zincblende HgSe, -1.2% biaxial strain in the (111) plane by DFT-r2SCAN (remark: without LO-TO splitting) -> maximum zone-center phonon frequency (no LO-TO splitting) 120 cm^-1 [measured: unstrained HgSe (F-43m): highest zone-centre phonon 132 cm⁻¹ (far-infrared reflectivity)]